Calculated properties

optB88-vdW predicts that CF2N2Sr2 (P-3m1) (uniaxial strain ε = -1% along [1-100]) has a volume per atom of 16.8 Å³ per atom. AM05 predicts that CaS2Sr (R-3m) has a volume per atom of 24.8 Å³ per atom. HSE06 predicts that AlCaGaS4 (Cmcm) has a volume per atom of 22.9 Å³ per atom. MACE-MPA-0 (machine-learned potential) predicts that V2B3 (Cmcm) (+1% biaxial strain in the (001) plane) has a volume per atom of 8.5 Å³ per atom. In the lab, unstrained V2B3 (Cmcm) shows a volume of 8.41 Å³/atom (diffraction).